Formula	Space group	System	expt.	Functional	Remark	Atomic volume [Å³ per atom]
hexagonal delafossite CuO2Sc	-	(10-10) in-plane biaxial strain of -1.2%	unstrained CuO2Sc (P63/mmc): volume 12.78 Å³/atom (200 K, diffraction)	DFT-PBEsol	-	12.4
alpha-AgGaO2	R-3m	-	AgGaO2 (Pna21): volume 13.59 Å³/atom (293 K, diffraction)	PET-MAD-S 1.6 (machine-learned potential)	-	12.0
WTe2	Pa-3	-	-	PET-OMat-S (machine-learned potential)	-	25.3
AsFeInS	P4/nmm	-	-	DFT-PBE	-	19.9
CdHgSTe	P3m1	-	-	PET-OMat-S (machine-learned potential)	-	31.6
Co2CrFeN4	Cm	(001) in-plane biaxial strain of -1%	-	MACE-MPA-0 (machine-learned potential)	-	9.4
GaVTe4	P-6m2	-	-	PBE+D3(BJ)	doubtful: the cell's symmetry or starting geometry may have kept it from a lower structure	25.0
Zn4InScO7	P63/mmc	-	-	DFT-PBE	-	12.8
zinc-blende GeSi	-	-	-	CHGNet 0.3.0 (machine-learned potential)	-	22.1
Al2Ca3N4	C2/c	-	volume 13.42 Å³/atom (293 K, diffraction)	DFT-PBE	-	13.6
zinc-blende HfC	F-43m	-	-	LAK	-	16.2
As2BSc	Amm2	-	-	DFT-PBEsol	-	17.4
Ga3PAsSb	Imm2	+0.5% biaxial strain in the (001) plane	-	PET-OMat-S+D3(BJ) (machine-learned potential)	-	24.0
O4TiV	I-4m2	initialized as orthorhombic Pmn2_1	-	PET-OMat-S (machine-learned potential)	-	11.6
O2Ti-II	Pbcn	(010) in-plane biaxial strain of +3%	unstrained O2Ti (P42/mnm): volume 10.39 Å³/atom (diffraction)	PET-MAD-S 1.6 (machine-learned potential)	-	10.6
Hf3N6NbTi2	C2/m	-	-	PET-OMAD-S (machine-learned potential)	-	10.6